First-principles data

Crystal, Symmetry, experiment, Theory, V/N [A^3/atom]
SnGaCa2N, P4/mmm, -, hybrid DFT (HSE06), 21
ScZr3N4, Pm-3m, -, DFT (r2SCAN), 12
GaNiTi, P-62m, volume = 14.08 Å³/atom (diffraction), r2SCAN+rVV10, 13
RhNi4La, Cmmm, -, DFT (r2SCAN), 15